SrCaZnSbAs (space group Cmc21), at 600 K | r2SCAN+rVV10 | a-axis lattice thermal conductivity 1.7 W m⁻¹ K⁻¹ | lattice thermal conductivity along [010] 1.0 W m⁻¹ K⁻¹ | lattice thermal conductivity κ_l in the c direction 1.1 W m⁻¹ K⁻¹
BiGeTe3 (space group P-31m), at 300 K | r2SCAN+rVV10 | lattice contribution to the thermal conductivity 2.0 W m⁻¹ K⁻¹ | lattice thermal conductivity κ_pure of isotopically pure material 2.0 W m⁻¹ K⁻¹ | lattice thermal conductivity of a polycrystal with 100 nm grains 1.3 W m⁻¹ K⁻¹ | thermal diffusivity α (lattice only) 1.7 mm²/s | isochoric heat capacity per unit volume 1.18 MJ/(m³ K) | heat-capacity-weighted anharmonic linewidth-to-frequency ratio in percent 1.7
Ba2HfZrN4 (space group P4mm), at 600 K | DFT (r2SCAN) | lattice contribution to the thermal conductivity 2.7 W m⁻¹ K⁻¹ | lattice thermal conductivity κ_pure of isotopically pure material 2.7 W m⁻¹ K⁻¹ | lattice thermal conductivity of a polycrystal with 100 nm grains 2.3 W m⁻¹ K⁻¹ | thermal diffusivity α (lattice only) 1.3 mm²/s | isochoric heat capacity per unit volume 2.16 MJ/(m³ K) | heat-capacity-weighted anharmonic linewidth-to-frequency ratio in percent 4.2
BaO8Se2Zn (space group R-3, no. 148), T/K = 600 | DFT (r2SCAN) | lattice contribution to the thermal conductivity 1.2 W m⁻¹ K⁻¹ | lattice thermal conductivity κ_pure of isotopically pure material 1.2 W m⁻¹ K⁻¹ | lattice thermal conductivity of a polycrystal with 100 nm grains 1.1 W m⁻¹ K⁻¹ | thermal diffusivity α (lattice only) 0.44 mm²/s | isochoric heat capacity per unit volume 2.74 MJ/(m³ K) | heat-capacity-weighted anharmonic linewidth-to-frequency ratio in percent 7.0
AlPS3Se (space group P1, no. 1), T/K = 600 | DFT (r2SCAN) | lattice contribution to the thermal conductivity 2.9 W m⁻¹ K⁻¹ | lattice thermal conductivity κ_pure of isotopically pure material 3.0 W m⁻¹ K⁻¹ | lattice thermal conductivity of a polycrystal with 100 nm grains 2.2 W m⁻¹ K⁻¹ | thermal diffusivity α (lattice only) 1.8 mm²/s | isochoric heat capacity per unit volume 1.66 MJ/(m³ K) | heat-capacity-weighted anharmonic linewidth-to-frequency ratio in percent 2.1
AsCu2LiS4 (space group I-42m, no. 121), T/K = 300 | DFT (r2SCAN) | lattice contribution to the thermal conductivity 4.8 W m⁻¹ K⁻¹ | lattice thermal conductivity κ_pure of isotopically pure material 4.8 W m⁻¹ K⁻¹ | lattice thermal conductivity of a polycrystal with 100 nm grains 2.4 W m⁻¹ K⁻¹ | thermal diffusivity α (lattice only) 2.4 mm²/s | isochoric heat capacity per unit volume 1.97 MJ/(m³ K) | heat-capacity-weighted anharmonic linewidth-to-frequency ratio in percent 3.7
ε-vanadium oxyphosphate (space group Cc, no. 9), T/K = 300 | DFT (r2SCAN) | a-axis lattice thermal conductivity 8.1 W m⁻¹ K⁻¹ | lattice thermal conductivity along [010] 3.5 W m⁻¹ K⁻¹ | lattice thermal conductivity κ_l in the c direction 7.1 W m⁻¹ K⁻¹
HfNiSi (space group F-43m), at 600 K | DFT (r2SCAN) | lattice contribution to the thermal conductivity 14 W m⁻¹ K⁻¹ | lattice thermal conductivity κ_pure of isotopically pure material 14 W m⁻¹ K⁻¹ | lattice thermal conductivity of a polycrystal with 100 nm grains 5.6 W m⁻¹ K⁻¹ | thermal diffusivity α (lattice only) 5.4 mm²/s | isochoric heat capacity per unit volume 2.54 MJ/(m³ K) | heat-capacity-weighted anharmonic linewidth-to-frequency ratio in percent 1.1
SeZr2 (space group Pnnm, no. 58), T/K = 300 | DFT (r2SCAN) (remark: metallic, and in good metals electrons carry most of the heat; the lattice part leaves out scattering by electrons, so may be too high) | lattice contribution to the thermal conductivity 5.8 W m⁻¹ K⁻¹ | lattice thermal conductivity κ_pure of isotopically pure material 6.1 W m⁻¹ K⁻¹ | lattice thermal conductivity of a polycrystal with 100 nm grains 4.0 W m⁻¹ K⁻¹ | thermal diffusivity α (lattice only) 3.0 mm²/s | isochoric heat capacity per unit volume 1.93 MJ/(m³ K) | heat-capacity-weighted anharmonic linewidth-to-frequency ratio in percent 0.48
LiDyP4O12 (space group C2/c), at 600 K | DFT (r2SCAN) | lattice contribution to the thermal conductivity 1.8 W m⁻¹ K⁻¹ | lattice thermal conductivity κ_pure of isotopically pure material 1.8 W m⁻¹ K⁻¹ | lattice thermal conductivity of a polycrystal with 100 nm grains 1.6 W m⁻¹ K⁻¹ | thermal diffusivity α (lattice only) 0.62 mm²/s | isochoric heat capacity per unit volume 2.86 MJ/(m³ K) | heat-capacity-weighted anharmonic linewidth-to-frequency ratio in percent 3.8
GeO6Se2 (space group P21/c, no. 14), T/K = 600 | DFT (r2SCAN) | a-axis lattice thermal conductivity 6.5 W m⁻¹ K⁻¹ | lattice thermal conductivity along [010] 3.3 W m⁻¹ K⁻¹ | lattice thermal conductivity κ_l in the c direction 5.0 W m⁻¹ K⁻¹
Al6O11Sr2 (space group Pnnm, no. 58), T/K = 600 | DFT (r2SCAN) | lattice contribution to the thermal conductivity 2.2 W m⁻¹ K⁻¹ | lattice thermal conductivity κ_pure of isotopically pure material 2.2 W m⁻¹ K⁻¹ | lattice thermal conductivity of a polycrystal with 100 nm grains 2.1 W m⁻¹ K⁻¹ | thermal diffusivity α (lattice only) 0.70 mm²/s | isochoric heat capacity per unit volume 3.12 MJ/(m³ K) | heat-capacity-weighted anharmonic linewidth-to-frequency ratio in percent 4.2
Cs2S10Sb2Sn3 (space group P21/c, no. 14), T/K = 300 | r2SCAN+rVV10 | lattice contribution to the thermal conductivity 0.62 W m⁻¹ K⁻¹ | lattice thermal conductivity κ_pure of isotopically pure material 0.62 W m⁻¹ K⁻¹ | lattice thermal conductivity of a polycrystal with 100 nm grains 0.51 W m⁻¹ K⁻¹ | thermal diffusivity α (lattice only) 0.47 mm²/s | isochoric heat capacity per unit volume 1.32 MJ/(m³ K) | heat-capacity-weighted anharmonic linewidth-to-frequency ratio in percent 4.0
AsCa3P (space group P21/c, no. 14), T/K = 300 | r2SCAN+rVV10 | a-axis lattice thermal conductivity 2.4 W m⁻¹ K⁻¹ | lattice thermal conductivity along [010] 1.9 W m⁻¹ K⁻¹ | lattice thermal conductivity κ_l in the c direction 2.6 W m⁻¹ K⁻¹
Ba5Bi3F (space group I4/mcm, no. 140), T/K = 300 | r2SCAN+rVV10 | lattice contribution to the thermal conductivity 0.47 W m⁻¹ K⁻¹ | lattice thermal conductivity κ_pure of isotopically pure material 0.48 W m⁻¹ K⁻¹ | lattice thermal conductivity of a polycrystal with 100 nm grains 0.41 W m⁻¹ K⁻¹ | thermal diffusivity α (lattice only) 0.46 mm²/s | isochoric heat capacity per unit volume 1.04 MJ/(m³ K) | heat-capacity-weighted anharmonic linewidth-to-frequency ratio in percent 4.2
SrCaTi2N4 (space group P4mm), at 300 K | DFT (r2SCAN) | a-axis lattice thermal conductivity 5.5 W m⁻¹ K⁻¹ | lattice thermal conductivity along [010] 5.5 W m⁻¹ K⁻¹ | lattice thermal conductivity κ_l in the c direction 3.4 W m⁻¹ K⁻¹
HoO6RhSr3 (space group R-3c, no. 167), T/K = 300 | DFT (r2SCAN) | a-axis lattice thermal conductivity 4.3 W m⁻¹ K⁻¹ | lattice thermal conductivity along [010] 4.3 W m⁻¹ K⁻¹ | lattice thermal conductivity κ_l in the c direction 7.7 W m⁻¹ K⁻¹
MoNbO6Sn (space group P42nm, no. 102), T/K = 600 | r2SCAN+U | a-axis lattice thermal conductivity 8.8 W m⁻¹ K⁻¹ | lattice thermal conductivity along [010] 8.8 W m⁻¹ K⁻¹ | lattice thermal conductivity κ_l in the c direction 9.6 W m⁻¹ K⁻¹
RuIrF6 (space group P312), at 600 K | DFT (r2SCAN) | lattice contribution to the thermal conductivity 4.5 W m⁻¹ K⁻¹ | lattice thermal conductivity κ_pure of isotopically pure material 4.5 W m⁻¹ K⁻¹ | lattice thermal conductivity of a polycrystal with 100 nm grains 3.5 W m⁻¹ K⁻¹ | thermal diffusivity α (lattice only) 1.4 mm²/s | isochoric heat capacity per unit volume 3.30 MJ/(m³ K) | heat-capacity-weighted anharmonic linewidth-to-frequency ratio in percent 5.5
half-Heusler YPdSb (space group F-43m), at 300 K | DFT (r2SCAN) | lattice contribution to the thermal conductivity 7.1 W m⁻¹ K⁻¹ | lattice thermal conductivity κ_pure of isotopically pure material 7.3 W m⁻¹ K⁻¹ | lattice thermal conductivity of a polycrystal with 100 nm grains 4.8 W m⁻¹ K⁻¹ | thermal diffusivity α (lattice only) 4.2 mm²/s | isochoric heat capacity per unit volume 1.69 MJ/(m³ K) | heat-capacity-weighted anharmonic linewidth-to-frequency ratio in percent 0.64 [expt.: thermal conductivity 2.4 W/(m K) (300 K, lattice part)]
CrF6Nb (space group P-1, no. 2), T/K = 300 | r2SCAN+U | lattice contribution to the thermal conductivity 2.7 W m⁻¹ K⁻¹ | lattice thermal conductivity κ_pure of isotopically pure material 2.7 W m⁻¹ K⁻¹ | lattice thermal conductivity of a polycrystal with 100 nm grains 2.3 W m⁻¹ K⁻¹ | thermal diffusivity α (lattice only) 1.1 mm²/s | isochoric heat capacity per unit volume 2.42 MJ/(m³ K) | heat-capacity-weighted anharmonic linewidth-to-frequency ratio in percent 5.6
CuS2Sc (space group C2/m, no. 12), T/K = 600 | DFT (r2SCAN) | a-axis lattice thermal conductivity 1.6 W m⁻¹ K⁻¹ | lattice thermal conductivity along [010] 1.9 W m⁻¹ K⁻¹ | lattice thermal conductivity κ_l in the c direction 1.4 W m⁻¹ K⁻¹
Ca2O16Zr7 (space group R-3, no. 148), T/K = 300 | DFT (r2SCAN) | lattice contribution to the thermal conductivity 4.7 W m⁻¹ K⁻¹ | lattice thermal conductivity κ_pure of isotopically pure material 4.7 W m⁻¹ K⁻¹ | lattice thermal conductivity of a polycrystal with 100 nm grains 3.5 W m⁻¹ K⁻¹ | thermal diffusivity α (lattice only) 1.8 mm²/s | isochoric heat capacity per unit volume 2.57 MJ/(m³ K) | heat-capacity-weighted anharmonic linewidth-to-frequency ratio in percent 2.8
scandium thiophosphate (space group P-1, no. 2), T/K = 600 | r2SCAN+rVV10 | a-axis lattice thermal conductivity 2.7 W m⁻¹ K⁻¹ | lattice thermal conductivity along [010] 1.8 W m⁻¹ K⁻¹ | lattice thermal conductivity κ_l in the c direction 0.64 W m⁻¹ K⁻¹